Simulation summary

MgCl2 (space group P42/mnm) (-2% biaxial strain in the (001) plane) was studied in GW (G0W0 from LDA), where its theoretical Eg equals 7.2 eV. As measured, unstrained MgCl2 (R-3m) has a band gap of 9.2 eV.
Within GW (G0W0 from PBE), wurtzite AlN (space group P63mc) (+3.38% shear strain between [1-100] and [0001]) is found to have a theoretical Eg of 5.6 eV. When unstrained AlN (P63mc) is measured, the band gap is 5.9 eV.
CuSbOSe (space group R3m) was studied in revPBE (remark: doubtful: the k-points may have missed a band edge, or a crossing of bands), where its theoretical Eg equals 0.4 eV.
Ti4N4SO (space group Cm) was studied in LDA, where its theoretical Eg equals 1.7 eV.
In₄O₄SeS (space group P6̄m2) (+1% biaxial strain parallel to (0001)) was studied in PBEsol, where its theoretical Eg equals 0.0 eV.
Zn₂GeTe₃ (space group P3m1) was studied in rev-vdW-DF2, where its theoretical Eg equals 0.7 eV.
NbZrWN3 (space group I4mm) was studied in r2SCAN, where its theoretical Eg equals 0.0 eV.
CdAg (space group P-6m2) was studied in LDA, where its theoretical Eg equals 0.0 eV. As measured, CdAg (Pm-3m) has a band gap of 0 eV (metallic, no gap).
Within LDA, Ni₃PdCo₂ (space group P3m1) (-1.5% biaxial strain parallel to (0001)) is found to have a theoretical Eg of 0.0 eV.
Within rVV10, NbMoSe4 (space group Cm) is found to have a theoretical Eg of 0.0 eV.
Mg₂PBr (space group P3m1) (-1.2% biaxial strain parallel to (0001)) was studied in HSE06@PBE, where its theoretical Eg equals 2.5 eV.
Within GW (G0W0 from PBE), zinc blende boron antimonide is found to have a theoretical Eg of 1.2 eV.
ZnMg₂O₃ (space group I4/mmm) ([100] axis strained uniaxially by -1.6%) was studied in PBE0@PBE, where its theoretical Eg equals 5.0 eV.
Within PBE+D3(BJ), ordered MoS₀.₇₅Se₁.₂₅ (space group P3m1) is found to have a theoretical Eg of 0.5 eV.
Within PBEsol, Cu₃TeS₃Cl (space group R3m) (strained +4.5% in shear between [11̄00] and [112̄0]) is found to have a theoretical Eg of 0.6 eV.
wurtz-stannite Cu₂MgSiS₄ was studied in r2SCAN+D4, where its theoretical Eg equals 2.3 eV. When it is measured, the band gap is 3.2 eV (orthorhombic).
Within HSE06, Cd₂RbKO₃ (space group R3̄m) is found to have a theoretical Eg of 0.8 eV.
W3MoSe6Te2 (space group Pmm2) (-2% uniaxial strain along [001]) was studied in HSE06@PBE, where its theoretical Eg equals 1.2 eV.
Sn₅MgO₆ (space group P4mm) was studied in HSE06@PBE, where its theoretical Eg equals 1.1 eV.
Within HSE06@PBE, cubic potassium hexaiodoplatinate is found to have a theoretical Eg of 1.1 eV. Experimentally, K2PtI6 (P4/mnc) has a band gap of 1.36 eV (powder).
Within PBEsol0, IrSi (space group P213) is found to have a theoretical Eg of 0.0 eV.
ScBN2 (space group Pmm2) (on the lattice of AlBN2) was studied in vdW-DF2, where its theoretical Eg equals 0.0 eV.
Within PBE0@PBE, Sn₂PbO₃ (space group P4/nmm) ([001] axis strained uniaxially by -1.5%) is found to have a theoretical Eg of 1.4 eV.
Within GW (G0W0 from PBE), RbGeI3 (space group Pm-3m) (at 2 GPa) is found to have a theoretical Eg of 0.7 eV.